- Cr3C2N (space group P-62m), -1.6% biaxial strain in the (0001) plane: PET-MAD-S 1.6 (machine-learned potential) volume 7.9 Å³/atom
- BiSb3Se2Te4 (space group R3m, No. 160), (0001) plane strained biaxially by -4.5%: PBE+D3(BJ) c-axis lattice parameter 61.67 Å, theoretical density 7.154 g cm⁻³, ⟨dNN⟩ 2.964 Å, smallest first-neighbour distance of bismuth 3.007 Å, first-shell Bi bond distance (max.) 3.041 Å, out-of-plane strain ε⊥ for the (0001) orientation 4.823 %
- Ba2BiTaO6 (space group Pmm2, No. 25): GGA-PBEsol calculated band gap Eg 1.96 eV [experiment: Ba2BiTaO6 (R-3): band gap = 3.2 eV (film, 40 nm, optical absorption)]
- hexagonal MgB2: PET-OMat-S (machine-learned potential) (remark: without LO-TO splitting) maximum zone-center phonon frequency (no LO-TO splitting) 687 cm-1